Computed values

| Compound | Symmetry | System | experiment | Functional | Remark | Result |
|---|---|---|---|---|---|---|
| SrMgAl4(10-10) | P6/mmm, #191 | 12.0 Å slab | - | PBEsol | doubtful | density of states within about 0.2 eV of the Fermi level 0.553 states/eV per atom |
| RuAl2 | I4/mmm, #139 | - | RuAl2 (Fddd): band gap = 0.3 eV (polycrystal, 95% dense, Arrhenius fit of resistivity above 500 K) | revM06 | - | calculated widest gap near the Fermi level 1.921 eV; calculated gap between filled and empty levels 1.921 eV |
| K3Na3Pt3SbTe5 | Cm, #8 | short dopant–dopant distance | - | r2SCAN+rVV10 | doubtful: it includes the strain energy of another functional's geometry | interaction energy of the pair (negative for attraction) -0.100 eV |
| CuHg2GaTe3S | Cm | - | - | SevenNet-0 (machine-learned potential) | - | bulk modulus 39 GPa |
| Ti2MoAl | P4/mmm, #123 | - | - | MACE-MPA-0 (machine-learned potential) | - | volume 16.3 Å³/atom |
| Zr5In3(110) | Fmmm, #69 | 10.2 Å slab | - | PBEsol | - | density of states within about 0.2 eV of the Fermi level 1.266 states/eV per atom |
| IrZn2Ge | - | (0001)-oriented film, film thickness ~8 Å, plane indexed on the ordered lattice, Cd replacing the outermost Zn atoms | - | HSE06 | - | calculated band gap 0.00 eV |
| SrPtCuAs2 | P4/nmm, #129 | - | - | PET-MAD-S 1.6 (machine-learned potential) | without LO-TO splitting | top optical phonon 202 cm-1 |
| La6GeBi2Te3 | C2/m, #12 | neutral native La interstitial (La_i), 36-atom supercell | - | r2SCAN | - | density of states within about 0.4 eV of the Fermi level 0.471 states/eV per atom |
| TaMo3S6Se2 | P-6m2 | As substituting for S (site 3 of 3), 1 in 18 | - | MVS | - | density of states within about 0.4 eV of the Fermi level 0.271 states/eV per atom |
| CsHO(110) | Pnma, #62 | 9.2 Å slab | - | r2SCAN+rVV10 | - | surface energy 0.28 J/m2 |
| Cd18SnSe17 | R3m, #160 | - | - | HSE06 | doubtful | calculated widest gap near the Fermi level 0.307 eV |
| La2Ru5Si4 | Fmmm, #69 | neutral native Si interstitial (Si_i), 33-atom supercell | - | optB88-vdW | doubtful: the average over energy may be far from the value at the Fermi level itself, and can even change the other way | density of states within about 0.4 eV of the Fermi level 0.364 states/eV per atom |
| YGe3(110) | Cmcm, #63 | 11.8 Å slab | - | PBEsol | - | density of states within about 0.2 eV of the Fermi level 0.403 states/eV per atom |
| In2PAs | Pmm2 | neutral In vacancy (site 3 of 5), 32-atom cell | - | r2SCAN+D4 | - | calculated gap between filled and empty levels 0.000 eV |
| ordered In0.4Al0.6P(11-20) | R3m, #160 | 6.0 Å slab | - | HSE06 | - | calculated smallest direct gap 1.247 eV |
| Ti2Rh(001) | I4/mmm, #139 | 19.4 Å slab | - | optB86b-vdW | - | density of states within about 0.2 eV of the Fermi level 1.075 states/eV per atom |
| CsRbO2Cl | Cm, #8 | - | - | r2SCAN | - | volume 29.4 Å³/atom |
| MnWO4 (manganese(II) tungstate) | Cmcm, #63 | - | - | PBEsol | not the ground state | calculated widest gap near the Fermi level 0.845 eV; calculated gap between filled and empty levels 0.845 eV |
| InBi2Te4 | R-3m | sheet, 1 layer | - | rVV10 | - | density of states within about 0.2 eV of the Fermi level 0.564 states/eV per atom |
| CuTi2Bi3 | P-4m2, #115 | neutral Bi-on-Ti antisite defect (Bi_Ti), vs. pure elements, 24 atoms/cell | - | LDA | doubtful: it includes the strain energy of another functional's geometry | defect formation energy 0.90 eV |
| Pt3Cu4Al | R3m, #160 | Au on the Cu site (Au_Cu) (site 3 of 4), with 6.25% gold | - | r2SCAN | - | lattice constant a 2.733 Å; lattice constant c 50.77 Å; mean distance from the doped site to its 12 nearest neighbours 2.667 Å; change in volume per atom 1.207 % |
| NiV2F12 | P-1, #2 | - | - | PBEsol+DMFT | - | largest lasting moment of a d shell in the paramagnet 1.892 μB; largest instantaneous moment of a d shell 1.922 μB |
| La2RhBi4 | P-4m2, #115 | neutral Bi monovacancy (V_Bi) (site 3 of 3), 28-atom supercell | - | r2SCAN | - | density of states within about 0.4 eV of the Fermi level 0.649 states/eV per atom |